InSn (P3m1) (4 + 4 superlattice) was studied in r2SCAN, where its volume equals 26.9 Å³/atom.
TaNbCN (Pmma) (1/1 SL) was studied in PET-OMat-S (machine-learned potential), where its volume equals 11.0 Å³/atom.
Within PET-OMat-S (machine-learned potential), LiCuClBr (Pm) (1/1 SL) is found to have a volume of 22.1 Å³/atom.
Within PBE+D3(BJ), ZrSnSe₄ (P2/m) is found to have a volume of 25.2 Å³/atom.
MoWB₈ (Pmmn) (2/2 SL) was studied in PBEsol, where its volume equals 8.4 Å³/atom.
Within PBEsol, W₄GeSi₇ (Imm2) is found to have a volume of 13.6 Å³/atom.
Within PBEsol+D3(BJ), GeSSe (P3m1) is found to have a volume of 19.6 Å³/atom.
Within r2SCAN, Pd is found to have a volume of 15.0 Å³/atom. Experiment gives it a volume of 14.71 Å³/atom (diffraction).
Ga₄PAsSb₂ (Cm) was studied in r2SCAN, where its volume equals 25.1 Å³/atom.
W3Re (P2/m) was studied in PW91, where its volume equals 15.9 Å³/atom.
Hf₂PtGa (Pmmm) was studied in PBEsol, where its volume equals 17.5 Å³/atom.
Within PBE, CuGaSeS (P4̄) (2/2 SL) is found to have a volume of 20.8 Å³/atom.
K2La2BiSb (Pmm2) (2 + 2 superlattice) was studied in PBEsol, where its volume equals 35.6 Å³/atom.
HfSSe (P3m1) was studied in PET-MAD-S 1.6+D3(BJ) (machine-learned potential), where its volume equals 23.6 Å³/atom.
MoWGe2Si2 (C2/m) (2 + 2 superlattice) was studied in PET-OMat-S (machine-learned potential), where its volume equals 14.5 Å³/atom.
HfZrS₄ (P3̄m1) (3/3 SL) was studied in PBE+D3(BJ), where its volume equals 21.7 Å³/atom.
SiGe (Pmma) (4/4 SL) was studied in Tersoff (force field), where its volume equals 21.3 Å³/atom.
Within SevenNet-l3i5 (machine-learned potential), Ba2TiSnO6 (P4/mmm) is found to have a volume of 13.9 Å³/atom.
In₂PSb (P4̄m2) was studied in PET-MAD-S 1.6 (machine-learned potential), where its volume equals 30.1 Å³/atom.
NiIr (P4/mmm) (1/1 SL) was studied in PET-OMat-S (machine-learned potential), where its volume equals 12.7 Å³/atom.
Ta3Nb3Sb2 (R-3) (2 + 2 superlattice) was studied in PBE, where its volume equals 18.5 Å³/atom.
Within PBE+D3(BJ), In₂AlGaSb₄ (R3m) (2/2 SL) is found to have a volume of 32.2 Å³/atom.
Within PBE, Hf₅Nb (Cm) is found to have a volume of 21.9 Å³/atom.
Within PBEsol, In₂GaAsPSb (Pm) (1/1 SL) is found to have a volume of 27.4 Å³/atom.